Calculated properties

* rhombohedral calcium hafnium oxide (CaHfO₃) (space group R3c, No. 161): r2SCAN meta-GGA net magnetic moment μ 0.00 μB per atom
* PbHgBr4 (space group C2/m): r2SCAN meta-GGA DOS effective mass of electrons mde 0.59 mₑ, minimum directional electron effective mass 0.41 mₑ, m*e along the heaviest axis 1.02 mₑ, vertical energy gap from the conduction band edge to the next band up 1.75 eV, DOS effective mass md* for holes 1.55 mₑ, smallest principal effective mass of holes 0.94 mₑ
* rhombohedral RbPb₃O₃F₃ (space group R3, No. 146): r2SCAN, of the electrons alone, at long wavelengths birefringence magnitude 0.211, n 2.203
* cubic Sc₃ZrCu₄ (space group Im3̄m, No. 229): r2SCAN meta-GGA crystal density 5.84 g/cm^3, energy of cohesion 4.39 eV/atom, Fermi-level density of states 0.653 per eV per atom
* SbCl3 (space group P63/mmc): r2SCAN+D4 DOS effective mass of electrons mde 4.92 mₑ, smallest splitting between the lowest and next conduction bands near the conduction band minimum 0.00 eV, minimum directional electron effective mass 0.45 mₑ, m*e along the heaviest axis 29.17 mₑ, vertical energy gap from the conduction band edge to the next band up 0.22 eV, DOS effective mass md* for holes 3.41 mₑ
* tetragonal Li₁₀Sc₃TeBr₁₇ (space group I4̄c2, No. 120): r2SCAN meta-GGA electronic part of the relative permittivity (εel) 3.65, wavenumber of the softest optical phonon 33 cm⁻¹, highest phonon frequency at Γ with the non-analytical term correction 345 cm⁻¹, maximum principal-axis Born charge Z* for Sc 6.27 e, maximum principal refractive index n_max 1.99
* tetragonal Ti₄Mo₂ZnGe (space group P4/mmm, No. 123): DFT (PBEsol) logarithmic average phonon frequency ω_log 21.0 meV, λ⟨ω²⟩ 168 meV², thermodynamic critical field Hc at 0 K 0 mT
* rhombohedral Ge₂TeI₂ (space group R3̄m, No. 166): r2SCAN meta-GGA CBM effective mass 0.60 mₑ
* orthorhombic Ba₃Ag₂ (space group Cmmm, No. 65): r2SCAN meta-GGA highest magnetic moment on any atom 0.13 μ_B, saturation magnetic polarisation Js 0.05 T, Fermi-level spin polarization magnitude 6 %, ferromagnetic stabilization energy relative to the lowest competing magnetic order 34 meV per magnetic atom
* orthorhombic K₄BaV₂S₈ (space group Ibam, No. 72): r2SCAN+rVV10 volume per atom 26.8 A^3/atom [observed: volume 27.10 Å³/atom (153 K, diffraction)]
* orthorhombic YCoB₄ (space group Pbam, No. 55): r2SCAN meta-GGA volume per atom 9.5 A^3/atom
* cubic K3Bi (space group Fm-3m): HSE06 hybrid DFT computed minimum direct band gap 0.78 eV